First-principles data

compound, symmetry, case, method, remark, result, experiment
Mn2Sb, "P4/nmm, No. 129", "(100) surface, 7.7 Å film", DFT-PBE, not the ground state, electronic DOS in a window of about ±0.2 eV centered on the Fermi energy 0.851 states/eV per atom; spin polarization near EF -9.60 %; largest local magnetic moment (spin contribution) 3.272 Bohr magnetons, -
Zn4SeS3, "P-43m, No. 215", -, DFT (LDA), -, ρ_calc 4.675 g/cm3; mean nearest-neighbour (NN) spacing 2.317 Å; a-axis length 5.373 Å; mean S–neighbor distance (4 nearest neighbors) 2.307 Å; mean Se–neighbor distance (4 nearest neighbors) 2.388 Å, -
Mo4TeSeS6, -, sheet, RPBE, doubtful, valence band maximum below the vacuum level 5.25 eV, -
In2GaP3, Imm2, "(100) surface, 6.1 Å film", SevenNet-0 (machine-learned potential), -, specific surface energy 0.56 J/m2, -
Sn2Ge5Si, "R3m, No. 160", "neutral Ge-on-Sn antisite (Ge_Sn) (next to 4 Ge), 32-atom cell", r²SCAN+rVV10, -, electronic DOS in a window of about ±0.4 eV centered on the Fermi energy 0.059 states/eV per atom, -
Zn2TiO4, P4122, "neutral Zn-on-Ti antisite, 28-atom cell", DFT-PBE, "doubtful: the moment doesn't fit the electron count, so bands are partly filled on this k-mesh", net spin magnetisation per cell 1.333 Bohr magnetons; largest local magnetic moment (spin contribution) 0.128 Bohr magnetons, -
rutile MoO2, "P42/mnm, No. 136", "(001) surface, 4.7 Å film", DFT-PBEsol, "doubtful: the cells may differ in a second way, such as a distortion that only some of them made, so their differences needn't come from the stated change", net spin moment 0.00 Bohr magnetons per atom, -
Mo2S3Se, "P3m1, No. 156", "neutral S vacancy defect (v_S) (site 2 of 3), 24-atom cell, from the pure elements", PET-MAD-S 1.6+D3(BJ) (machine-learned potential), -, ΔEf 3.19 eV, -
Na2MnCl4, "Pbam, No. 55", "(010) surface, 18.1 Å film", PBE+U, -, net spin moment 0.71 Bohr magnetons per atom, -
InSbSe3, "R3m, No. 160", "freestanding sheet, 1 layer", vdW-DF-cx, doubtful, valence band maximum below the vacuum level 5.40 eV, -
MnBi, "P63/mmc, No. 194", -, PET-OMat-S (machine-learned potential), -, atomic volume 23.2 A^3/atom, volume 24.50 Å³/atom (diffraction)
MgAg3, -, "(111) surface slab, about 7 Å thick", DFT (LDA), -, electronic DOS in a window of about ±0.2 eV centered on the Fermi energy 0.424 states/eV per atom, -
InAlS3, R32, -, DFT-PBEsol, -, ρ_calc 4.061 g/cm3; mean nearest-neighbour (NN) spacing 2.447 Å; a-axis length 6.317 Å; cell length c 16.89 Å; mean S–neighbor distance (2 nearest neighbors) 2.435 Å, -
In3AsP2, "P4mm, No. 99", "(110) surface, 5.6 Å film", DFT-PBEsol, -, vacuum work function 4.76 eV, -
IrRu2NiGe2, "P-4m2, No. 115", "(001) surface, 12.5 Å film", MACE-MPA-0 (machine-learned potential), -, specific surface energy 1.56 J/m2, -
β-TaNO, "P21/c, No. 14", "(001) surface, 5.1 Å film", DFT-r2SCAN, -, valence band maximum below the vacuum level 7.14 eV, -